Computed values

When silica (P61, No. 169) is calculated with r2SCAN, harmonic, the minimum optical phonon frequency at q = 0 (r2SCAN, imaginary given as negative) is 47 1/cm, the maximum Γ-point phonon frequency ω_max (r²SCAN, no non-analytic term correction) is 1228 1/cm, the min. cell-doubling phonon freq. (r2SCAN, imaginary as negative) is 34 1/cm, the r2SCAN most negative phonon frequency (0 if no imaginary modes) is 0 1/cm, the highest phonon frequency calculated with r2SCAN is 1253 1/cm and the average phonon frequency (r2SCAN) is 565 1/cm. When SiO2 (P42/mnm) is measured, the highest zone-centre phonon is 966.2 cm⁻¹ (Raman).